DFT results

With r²SCAN+rVV10, we obtain for hafnium carbodiimide (space group Pnnm) a volume of 14.7 Å³ per atom. With r²SCAN+rVV10, we obtain for As4SnTa5 (space group I4_1) a calculated band gap of 0.00 eV. With r2SCAN, we obtain for Mo3Ti (space group Fm-3m) a density of 8.96 g/cm³, an energy above competing phases of 36 meV/atom, a cohesive energy of 5.50 eV/atom and a states at Fermi level of 0.79 per eV per atom. With r2SCAN, we obtain for CsAu3 (space group Cmcm) a net moment of 0.00 μB per atom. Calculations on Ac2GeI2 (space group R-3m) with r²SCAN+rVV10 yield a volume of 41.2 Å³ per atom. With derived from G0W0@r²SCAN, we obtain for Cs2P3 (space group Fmmm) (start: r²SCAN) a calculated mismatch between the G0W0 gap and 2.3 eV of 0.25 eV. With r2SCAN, we obtain for Ni5P4Ti3 (space group Pm) a net moment of 0.00 μB per atom. Calculations on Cl9In7Se6Zr2 (space group P-6) with HSE06+D3 yield a calculated least direct gap of 2.36 eV, a density of 4.24 g/cm³ and an energy above competing phases of 37 meV/atom. Calculations on Mo2Te6W (space group R3m) with optB88-vdW yield a net moment of 0.00 μB per atom. With optB86b-vdW, we obtain for CuI (space group P4/nmm) a volume of 26.2 Å³ per atom. Experimentally, CuI (F-43m) has a volume of 27.74 Å³/atom (diffraction). With PBEsol, we obtain for H2Hf3S2 (space group R-3m) a lowest plasma frequency of any direction of 3.28 eV, a highest plasma frequency of any direction of 3.52 eV, a root-mean-square Fermi velocity of 4.19 10⁵ m/s, a resistivity times mean free path of 19.9 10⁻¹⁶ Ω m², a resistivity times mean free path, along the best axis of 19.0 10⁻¹⁶ Ω m² and a resistivity times mean free path, along the worst axis of 21.9 10⁻¹⁶ Ω m². With r2SCAN, we obtain for β-beryllium oxide a volume of 7.1 Å³ per atom. When BeO (P42/mnm) is measured, the volume is 6.97 Å³/atom (diffraction). Calculations on CsKNa (space group Imma) with r²SCAN+rVV10 yield a net moment of 0.00 μB per atom. With r2SCAN, we obtain for LiN2Tc (space group I-42d) a volume of 12.0 Å³ per atom. Calculations on Ca4CdO5 (space group I4/m) with r2SCAN yield a density of 4.32 g/cm³, an energy above competing phases of 0 meV/atom and a cohesive energy of 5.19 eV/atom. With r2SCAN, we obtain for Y2P4O13 (space group C2221) an energy of formation of -2.91 eV per atom. Calculations on mercury(I) perrhenate (space group P2_1/c) with r²SCAN+rVV10 (remark: or more) yield an electron mass in the heaviest direction of 50 mₑ. Calculations on B2Ce (space group P6/mmm) with PBEsol yield a resistivity at 300 K of 30.2 μΩ cm. Calculations on Hg2MoO4·H2O (space group P-1) (spin polarization neglected) with r²SCAN+rVV10 yield a density of 7.13 g/cm³ and a cohesive energy of 3.89 eV/atom. Calculations on GaThZn (space group Immm) with r²SCAN+rVV10 yield a net moment of 0.10 μB per atom. Calculations on Br4HgTl2 (space group Pbam) with r²SCAN+rVV10 (remark: without LO-TO splitting) yield a top optical phonon of 177 cm⁻¹. With HSE06, we obtain for Ag2AlIO6 (space group R3) a calculated band gap of 2.04 eV. Calculations on CaIrO3-type Al2O3 (space group Cmcm) with r2SCAN yield a volume of 8.2 Å³ per atom. As measured, Al2O3 (R-3c) has a volume of 8.48 Å³/atom (diffraction). Calculations on NbO6TlW (space group Ima2) (gap: HSE06, wavelength: 589, thickness: 500) with r²SCAN with independent particles and HSE06's gap, where absorption reaches 1 per μm yield a photon energy at which absorption reaches 1 per μm of 4.41 eV.